Simulation summary

HSE06 hybrid DFT predicts that NaAg2PS4 [#121] has an average volume per atom of 22.7 Å3/atom. Experimentally, CaMoO4 (I41/a) has a volume of 12.98 Å³/atom (diffraction). PET-OMAD-S (machine-learned potential) gives scheelite-type calcium molybdenum oxide an average volume per atom of 12.8 Å3/atom.